| Crystal | Space group | Case | experimental value | Method | Result |
|---|---|---|---|---|---|
| Cu2GaAlO4 | P-3m1, No. 164 | - | - | MACE-MPA-0+D3(BJ) (machine-learned potential) | formation energy -1.85 eV per atom |
| quartz-type germanium dioxide | - | [1-100] axis strained uniaxially by -0.75% | unstrained GeO2 (P3121): volume 13.54 Å³/atom (298 K, diffraction) | SevenNet-0 (machine-learned potential) | volume 14.3 Å³ per atom |
| Sn3SiO8 | P2/m, No. 10 | - | - | HSE06@PBE | calculated band gap 2.85 eV |
| TaTiW2 | F-43m, No. 216 | - | - | DFT-PBEsol | volume 16.1 Å³ per atom |